Calculated properties

[r²SCAN] DyZrSb (I4/mmm, tetragonal): crystal density = 8.24 g/cm³, energy relative to competing phases = -11 meV per atom, Fermi-level density of states = 0.91 per eV per atom
[r²SCAN] Ba₄AlSi₃ (Pmm2, orthorhombic) (remark: the magnetic order is undecided): maximum atomic magnetic moment μ_max = 0.10 μ_B, magnetisation μ0M = 0.03 T, abs(P(EF)) = 34 %
[r²SCAN] KW31 (Fm-3m), no spin: crystal density = 18.50 g/cm³, cohesive energy of the solid = 7.50 eV/atom, Fermi-level density of states = 0.499 per eV per atom
[r²SCAN] Y6MnBi2 (P-62m): crystal density = 6.35 g/cm³, energy relative to competing phases = -51 meV per atom, cohesive energy of the solid = 4.19 eV/atom, Fermi-level density of states = 0.30 per eV per atom
[HSE06] ordered Sr₀.₈₇₅Ca₀.₁₂₅Bi₂O₆ (P3̄1m, trigonal): volume per atom = 15.8 Å³/atom
[r²SCAN+rVV10] Y4BeBr5 (C2/m): volume per atom = 27.8 Å³/atom
[r²SCAN] Sc₂IrO₆ (P4₂/mnm, tetragonal): maximum atomic magnetic moment μ_max = 1.12 μ_B, magnetisation μ0M = 0.00 T, FM stabilisation energy against the most favourable competing order = -65 meV per magnetic atom
[r²SCAN] Zn₁₆Si₇CO₄₀ (Cm, monoclinic): crystal density = 3.69 g/cm³, energy relative to competing phases = 134 meV per atom, cohesive energy of the solid = 4.55 eV/atom
[HSE06] GaAl₂As₃ (Cc, monoclinic): formation energy from the elements = -0.56 eV/atom
[r²SCAN] Y2Co3Ru3B4 (P6/mmm): volume per atom = 11.9 Å³/atom
[r²SCAN+rVV10] sudburyite (PdSb) (P63/mmc): bulk modulus B0 = 121 GPa
[HSE06] LiBeBO₃ (P1̄, triclinic): theoretical band-gap energy = 8.22 eV
[HSE06] Bi2GeO5 (Cmc21): theoretical direct band gap = 3.89 eV [observed: Bi2GeO5 (orthorhombic, Cmc21): optical gap 3.35 eV (powder, nanostructure, from absorption edge near 370 nm, nanosheet microflowers, UV-vis diffuse reflectance)]
[r²SCAN] Hf2PbB (P63/mmc): magnetization M = 0.00 μB per atom
[r²SCAN] Sc₅Te₃ (P6₃/mcm, hexagonal): volume per atom = 22.7 Å³/atom
[r²SCAN] CaPdIn₄ (Cmcm, orthorhombic): formation energy from the elements = -0.53 eV/atom
[r²SCAN+rVV10] ordered TlIn₀.₅Ga₀.₅Te₂ (I4̄2m, tetragonal): magnetization M = 0.00 μB per atom
[G0W0 from r²SCAN] Ge₂Cl₃F (P1̄, triclinic): bandgap calculated with G0W0 = 5.48 eV
[r²SCAN] fcc indium metal, (110)-oriented surface: surface energy γ = 0.38 J/m² [observed: In (I4/mmm): mean surface energy 0.6 J/m²]
[HSE06] Bi₂GeTe₄ (R3m, rhombohedral) (remark: without spin-orbit coupling): theoretical band-gap energy = 0.60 eV [observed: Bi2GeTe4 (R-3m): band gap 0.2 eV]
[r²SCAN+rVV10] BaPd₃Sb (Imma, orthorhombic): crystal density = 8.14 g/cm³, energy relative to competing phases = 50 meV per atom, cohesive energy of the solid = 4.35 eV/atom, Fermi-level density of states = 0.34 per eV per atom
[r²SCAN] CsNaSe (P4/nmm): volume per atom = 33.7 Å³/atom [observed: volume 33.56 Å³/atom (diffraction)]
[HSE06, as a correction to r²SCAN+rVV10] CuGaTeS (I2₁2₁2₁, orthorhombic), (101)-oriented surface (remark: from the mean of two faces 0.4 eV apart): HSE06-calculated ionization energy (IE) = 5.47 eV, depth of the HSE06 conduction band edge below the vacuum level at the most stable surface = 4.12 eV
[RPBE] MgTi4N5 (Immm), (010) surface: RPBE ΔE_ads(*H) = 0.31 eV
[r²SCAN] Hf₂PSe₂ (R3̄m, rhombohedral): bulk modulus B0 = 38 GPa
[r²SCAN] HoHfGe (P4/nmm, tetragonal): shear elastic modulus = 53 GPa, Young's modulus E = 134 GPa
[r²SCAN+rVV10] Sc3PdAl3Ge2 (P-62m), (11-20) surface: surface energy γ = 1.52 J/m²
[r²SCAN] cubic perovskite lead titanium oxide: magnetization M = 0.00 μB per atom
[r²SCAN] beta-beryllium monoxide: crystal density = 2.92 g/cm³, energy relative to competing phases = 15 meV per atom, cohesive energy of the solid = 6.28 eV/atom [observed: density 2.69 g/cm³ (β, tetragonal, theoretical density, high-temperature phase); BeO (P63mc): cohesive energy 6.12 eV per atom (heats of formation)]
[r²SCAN] BiSc₃Te₂ (R3̄m, rhombohedral), (011̄2)-oriented surface (remark: on (01−12), next to Sc): Ea(H₂* dissociation, r2SCAN) = 0.17 eV, r2SCAN transition-state energy for H₂ dissociation = -0.07 eV, energy of dissociatively adsorbed H₂ with adjacent fragments, using the r²SCAN functional = -0.41 eV
[HSE06] elemental silicon (Si): theoretical direct band gap = 3.31 eV [observed: smallest direct gap 3.4 eV (298 K, at Γ)]
[r²SCAN] OsAsSe (P21/c), neutral Se vacancy: change in total cell magnetization due to one vacancy = 0.00 μ_B